In experiments on CaSc2O4 (Pnma), the volume is 11.80 Å³/atom (diffraction). Within LDA, calcium scandate (CaSc2O4) in No. 62 (compare: mixture) is found to have a volume V calculated within the local density approximation (LDA) of 11.16 Å³/atom and an E_f (LDA) of -3.783 eV per atom.